We ran LAK on hexagonal Na3P and found that its volume is 22.4 Å3/atom. In the lab, it shows a volume of 23.32 Å³/atom (165 K, diffraction).
When Sc2Zr7In (P21/m) is calculated with DFT-r2SCAN, the volume is 23.3 Å3/atom.
When AlThTe (I4/mmm) is calculated with DFT-PBE, the volume is 27.9 Å3/atom.
When BeV2O6 (I4/mmm) is calculated with DFT-PBEsol, the volume is 22.7 Å3/atom.
We ran r²SCAN+rVV10 on 3R-ZrCl2 (R3m) and found that its volume is 21.4 Å3/atom. Experiment gives it a volume of 21.33 Å³/atom (diffraction).
When CaNH (Pnma) is calculated with DFT-r2SCAN, the volume is 11.3 Å3/atom.
We ran r²SCAN+U on CoMnIn2O6 (R3) and found that its volume is 11.1 Å3/atom.
We ran vdW-DF-cx on Sm2(OH)3F3 (P-6) and found that its volume is 10.9 Å3/atom.
We ran DFT-PBE on Ba3V2S8 (R-3m) (no spin) and found that its volume is 26.6 Å3/atom.
We ran r²SCAN+U+rVV10 on CsVMoCl6 (P3m1) and found that its volume is 29.9 Å3/atom.
We ran vdW-DF-cx on Ba3CaBiI5 (Cmmm) and found that its volume is 48.2 Å3/atom.
When Cs3V4F12 (R3m) is calculated with r²SCAN+U, the volume is 16.8 Å3/atom.
We ran DFT-r2SCAN on PbNiO3 (Pnma) and found that its volume is 11.2 Å3/atom.
We ran r²SCAN+U+rVV10 on Ni2GeCl6 (Pnnm) and found that its volume is 20.9 Å3/atom.
We ran r²SCAN+rVV10 on NdSeS (Immm) and found that its volume is 26.0 Å3/atom.
When Fr4TlIBr4 (R3m) is calculated with DFT-r2SCAN, the volume is 42.5 Å3/atom.